DFT results

formula, space group, case, functional, remark, atomic volume [Å³ per atom], experimental value
spinel CdAl2O4, -, -, PW91, -, 10.8, -
ordered GaP0.6As0.4, R3m, -, r2SCAN, -, 21.2, -
Ga2Al2NP3, Fmm2, -, GFN1-xTB (tight binding), -, 19.3, -
ordered Mg0.5Zn0.5Se, P-4m2, biaxially strained by -0.5% in the (100) plane, LAK, -, 25.0, -
zincblende Si0.5Ge0.5, -, -, revPBE, -, 22.5, -
Li3FeN2 (lithium iron nitride), Ibam, 12 GPa, PBEsol, -, 7.9, -
LuGa2AlO6 (lutetium gallium aluminum oxide), Cm, biaxially strained by +3% in the (001) plane, PET-OMAD-S (machine-learned potential), -, 11.9, -
spinel MgCr2S4, -, 5 GPa, PBE, -, 17.9, -
beta-Si3N4, -, P63 starting geometry, PET-MAD-S 1.6+D3(BJ) (machine-learned potential), -, 10.3, "volume = 10.40 Å³/atom (295 K, diffraction)"
Bi1 C1 K2 O7 P1, P2_1/m, "ε_[100] = +4.5%, uniaxial", PBEsol, -, 17.3, -
CoAl4 intermetallic, C2/m, 10 GPa, LDA, -, 12.8, -
Cu2InGaO4 (copper indium gallium oxide), C2/m, -, PBEsol, -, 12.2, -
RuCoAl2 intermetallic, P2_1, biaxially strained by -1.5% in the (100) plane, LDA, -, 12.3, -
Cu1 Li2 Na1 Se4 Ti1, P-42m, 4 GPa, PBE, -, 22.5, -
Cd5 Mg1 S3 Se3, P3m1, -, PBE, -, 27.4, -
Cu2ZnSnSe4, I-42m, at 8 GPa, r2SCAN, -, 21.0, Cu2ZnSnSe4 (I-42m) at ambient pressure: volume = 22.93 Å³/atom (diffraction)
HfZr2TiSi4, Pmm2, at 12 GPa, r2SCAN, -, 15.6, -
wurtzite AlAs, P6_3mc, biaxially strained by +1.5% in the (0001) plane, GFN1-xTB (tight binding), -, 22.2, unstrained AlAs (F-43m): volume = 22.67 Å³/atom (diffraction)
Bi1 Ge1 Sb1 Se4, I-4m2, -, PBEsol, -, 26.0, -
VNbO4 (vanadium niobium oxide), Cmmm, "ε_[100] = -1.2%, uniaxial", PBEsol, -, 10.7, -
VTaC2 (vanadium tantalum carbide), R-3m, -, PBE, -, 10.2, -
In2AlP3 (indium aluminum phosphide), P3m1, -, SevenNet-l3i5+D3(BJ) (machine-learned potential), -, 23.6, -
SnGe2 (tin germanide), P-6m2, -, PET-MAD-S 1.6 (machine-learned potential), -, 27.1, -
orthorhombic SiSe2, Ibam, +1% biaxial strain in the (100) plane, SevenNet-0+D3(BJ) (machine-learned potential), doubtful: it relaxed to a cell whose proportions differ from the given one's by over 8%, 26.9, unstrained SiSe2 (Ibam): volume = 28.28 Å³/atom (diffraction)